rock-salt SrSe: theory against experiment

### Direct gap
| source | value | notes |
|---|---|---|
| expt. | 4.47 eV | smallest direct gap, NaCl structure, 2 K, at X |
| expt. | 4.47 eV | smallest direct gap, single crystal, optical spectra |
| revPBE | 2.88 eV | calculated |
| GW (G0W0 from LDA) | 3.96 eV | calculated |
| PBE0 | 4.57 eV | calculated |
| GW (G0W0 from r²SCAN) | 4.65 eV | calculated |
| PBE | 2.81 eV | calculated |
| r²SCAN+D3 | 3.22 eV | calculated |
| r2SCAN | 3.24 eV | calculated |
| HSE06 | 3.71 eV | calculated |
| LC-ωPBE, on the r²SCAN+rVV10 structure | 8.55 eV | calculated |
| mBJ | 3.59 eV | calculated |
| PBEsol | 2.63 eV | calculated |
| QSGW with the vertex, on the r²SCAN+rVV10 structure | 4.79 eV | calculated |
| GW (G0W0 from PBE) | 4.17 eV | calculated |
| LDA | 2.54 eV | calculated |

### Density
| source | value | notes |
|---|---|---|
| expt. | 4.54 g/cm³ | - |
| expt. | 4.53 g/cm³ | NaCl type, calculated (X-ray) density |
| expt. | 4.544 g/cm³ | - |
| HSE06 | 4.48 g/cm³ | calculated |
| PBE | 4.423 g/cm³ | calculated |
| optB86b-vdW | 4.56 g/cm³ | calculated |
| PBEsol | 4.634 g/cm³ | calculated |
| r2SCAN | 4.473 g/cm³ | calculated |
| HSEsol | 4.63 g/cm³ | calculated |
| r²SCAN+rVV10 | 4.55 g/cm³ | calculated |

### Melting point
| source | value | notes |
|---|---|---|
| expt. | 1873 K | phase diagram |
| PBEsol | 2337 K | calculated |
| r2SCAN | 2468 K | calculated |

### LO phonon
| source | value | notes |
|---|---|---|
| expt. | 201 cm⁻¹ | - |
| r²SCAN+D4 | 204 cm⁻¹ | calculated |
| r²SCAN0 | 207 cm⁻¹ | calculated |
| LDA | 204 cm⁻¹ | calculated |
| HSE06 | 201 cm⁻¹ | calculated |
| HSE06+D3 | 213 cm⁻¹ | calculated |
| PBE+D3 | 201 cm⁻¹ | calculated |
| revPBE | 189 cm⁻¹ | calculated |
| r²SCANh | 204 cm⁻¹ | calculated |
| RPBE | 188 cm⁻¹ | calculated |
| BLYP | 188 cm⁻¹ | calculated |
| r2SCAN | 202 cm⁻¹ | calculated |
| PBE0 | 202 cm⁻¹ | calculated |
| PBE | 193 cm⁻¹ | calculated |
| PBEsol | 199 cm⁻¹ | calculated |

### Static dielectric constant
| source | value | notes |
|---|---|---|
| expt. | 8.5 | - |
| r²SCAN and r²SCAN+rVV10 | 10.2 | calculated |
| r²SCANh | 10.2 | calculated |
| BLYP | 12.6 | calculated |
| LDA | 11.28 | calculated |
| HSE06 | 10.7 | calculated |
| r²SCAN+D3 | 10.2 | calculated |
| r2SCAN | 10.43 | calculated |
| PBE0 | 10.6 | calculated |
| revPBE | 12.5 | calculated |
| HSEsol | 10.3 | calculated |
| PBE | 11.9 | calculated |
| r²SCAN0 | 9.79 | calculated |
| HSE06+D3 | 9.77 | calculated |
| PBEsol | 11.46 | calculated |

### Lattice constant a
| source | value | notes |
|---|---|---|
| expt. | 6.24 Å | NaCl type |
| expt. | 6.246 Å | rock salt |
| expt. | 6.23 Å | cF8 |
| expt. | 6.243 Å | NaCl type, 298 K |
| HSE06 | 6.272 Å | calculated |
| HSE06+D3 | 6.161 Å | calculated |
| PBEsol | 6.204 Å | calculated |
| LDA | 6.123 Å | calculated |
| PBE0 | 6.268 Å | calculated |
| BLYP | 6.392 Å | calculated |
| B3LYP | 6.35 Å | calculated |
| revPBE+D3 | 6.2 Å | calculated |
| r²SCANh | 6.268 Å | calculated |
| AM05 | 6.228 Å | calculated |
| r2SCAN | 6.277 Å | calculated |
| BEEF-vdW | 6.343 Å | calculated |
| rev-vdW-DF2 | 6.244 Å | calculated |
| PBE | 6.301 Å | calculated |

### Formation energy
| source | value | notes |
|---|---|---|
| expt. | -385.8 kJ/mol, or -1.999 eV/atom | formation enthalpy, 298 K |
| expt. | -92.2 kcal/mol, or -2 eV/atom | formation enthalpy, 298 K |
| expt. | -406 kJ/mol, or -2.104 eV/atom | formation enthalpy, 298.15 K |
| r²SCAN0 | -2.473 eV/atom | calculated |
| RPBE | -2 eV/atom | calculated |
| optB88-vdW | -2.211 eV/atom | calculated |
| revPBE | -2.017 eV/atom | calculated |
| SevenNet-l3i5+D3(BJ) (machine-learned potential) | -2.118 eV/atom | calculated |
| BEEF-vdW | -2.138 eV/atom | calculated |
| revPBE+D3 | -2.129 eV/atom | calculated |
| revTPSS | -2.195 eV/atom | calculated |
| LAK | -2.307 eV/atom | calculated |
| PET-MAD-S 1.6 (machine-learned potential) | -2.397 eV/atom | calculated |
| r²SCAN+D3 | -2.409 eV/atom | calculated |
| PBEsol | -2.071 eV/atom | calculated |
| r²SCAN+rVV10 | -2.388 eV/atom | calculated |
| LDA | -2.125 eV/atom | calculated |